{"compound": "calcium magnesium nitride (CaMg2N2)", "space_group": "#164", "method": "hybrid DFT (HSE06)", "theoretical electronic band gap [eV]": 3.25, "experimental value": "band gap = 3.25 eV (powder, optical reflectance)"}
{"compound": "Ge2SeS", "space_group": "#26", "method": "r2SCAN+rVV10", "theoretical electronic band gap [eV]": 1.24, "experimental value": "Ge2SeS (alloy, Pnma): band gap = 1.38 eV (polarised absorption and photoreflectance)"}
{"compound": "SrZrO3", "space_group": "Pnma", "method": "SCAN", "theoretical electronic band gap [eV]": 4.28}
{"compound": "Ba2IrO5", "space_group": "#62", "method": "r2SCAN+rVV10", "theoretical electronic band gap [eV]": 0.81}
{"compound": "molybdenum(III) sulfide (Mo2S3)", "space_group": "#11", "method": "DFT (r2SCAN)", "theoretical electronic band gap [eV]": 0.00}
{"compound": "LiMnO4·3H2O", "space_group": "#186", "method": "hybrid DFT (HSE06)", "theoretical electronic band gap [eV]": 3.46}
{"compound": "PtGeSe", "space_group": "#29", "method": "HSEsol", "theoretical electronic band gap [eV]": 1.00}
{"compound": "Er2CoAl3", "space_group": "#194", "method": "DFT (r2SCAN)", "remark": "4f levels left out", "theoretical electronic band gap [eV]": 0.00}
{"compound": "NaSrPO4", "space_group": "#169", "method": "hybrid DFT (HSE06)", "theoretical electronic band gap [eV]": 6.33}
{"compound": "RuSi2", "space_group": "#64", "method": "hybrid DFT (HSE06)", "theoretical electronic band gap [eV]": 1.12}
{"compound": "NaLaRuH6", "space_group": "F-43m", "method": "hybrid DFT (HSE06)", "theoretical electronic band gap [eV]": 3.66}
{"compound": "columbite magnesium metaniobate", "method": "hybrid DFT (HSE06)", "theoretical electronic band gap [eV]": 5.30, "experimental value": "optical gap = 4.2 eV (single crystal, 15 K, optical absorption edge)"}
{"compound": "Rb2MnF5", "space_group": "#123", "method": "r2SCAN+U", "theoretical electronic band gap [eV]": 2.27}
{"compound": "Ba2Sr2Bi2O", "space_group": "#139", "method": "hybrid DFT (HSE06)", "theoretical electronic band gap [eV]": 0.97}
{"compound": "TiGeO4", "space_group": "#65", "method": "DFT (r2SCAN)", "theoretical electronic band gap [eV]": 1.71}
{"compound": "HgZnTeS", "space_group": "R3m", "method": "r2SCAN+rVV10", "theoretical electronic band gap [eV]": 0.06}
{"compound": "Sr2CeNb2N6", "space_group": "#139", "method": "DFT (r2SCAN)", "theoretical electronic band gap [eV]": 0.96}
{"compound": "Zn2SnS4", "space_group": "I-42m", "method": "hybrid DFT (HSE06)", "theoretical electronic band gap [eV]": 2.82}
{"compound": "Cu2B2Se3S", "space_group": "#5", "method": "DFT (r2SCAN)", "theoretical electronic band gap [eV]": 1.66}
{"compound": "ilmenite-type LiNbO3", "space_group": "R-3", "method": "hybrid DFT (HSE06)", "theoretical electronic band gap [eV]": 5.50, "experimental value": "LiNbO3 (R3c): optical gap = 3.91 eV (UV absorption edge at an absorption coefficient of 20 cm-1)"}
{"compound": "Bi2ClF5", "space_group": "#11", "method": "an optimally tuned hybrid with spin-orbit coupling", "theoretical electronic band gap [eV]": 5.52}
{"compound": "Ba4Bi2O", "space_group": "#139", "method": "hybrid DFT (HSE06)", "theoretical electronic band gap [eV]": 1.05}
{"compound": "GaAl3N4", "space_group": "#6", "method": "an optimally tuned hybrid with spin-orbit coupling", "theoretical electronic band gap [eV]": 5.58, "experimental value": "Al0.75Ga0.25N (alloy, wurtzite, P63mc): band gap = 5.25 eV (film, 300 K, deep-UV photoluminescence)"}
{"compound": "TiRu3Be8", "space_group": "#156", "method": "DFT (r2SCAN)", "theoretical electronic band gap [eV]": 0.00}
{"compound": "Sr4Bi2O", "space_group": "#107", "method": "r2SCAN0", "theoretical electronic band gap [eV]": 2.30}
{"compound": "Hg4SiS6", "space_group": "#9", "method": "hybrid DFT (HSE06)", "theoretical electronic band gap [eV]": 1.28}
{"compound": "NaGaTe2", "space_group": "I4/mcm", "method": "HSE06 with spin-orbit coupling", "theoretical electronic band gap [eV]": 0.76}
{"compound": "Sr2MgWO6", "space_group": "Fm-3m", "system": "no spin", "method": "DFT (r2SCAN)", "theoretical electronic band gap [eV]": 3.30, "experimental value": "Sr2MgWO6 (phase not stated): optical gap = 3.6 eV (absorption onset, approximate)"}
{"compound": "potassium hydrogen disilicate (KSi2O4(OH))", "space_group": "#12", "method": "hybrid DFT (HSE06)", "theoretical electronic band gap [eV]": 6.63}
{"compound": "Mn2V3O8", "space_group": "Pca21", "method": "r2SCAN+U", "theoretical electronic band gap [eV]": 0.70}
{"compound": "Cs2CuTaSe4", "space_group": "#70", "method": "HSE06 with spin-orbit coupling", "theoretical electronic band gap [eV]": 2.83}
{"compound": "double perovskite strontium aluminum niobate", "method": "hybrid DFT (HSE06)", "theoretical electronic band gap [eV]": 4.52}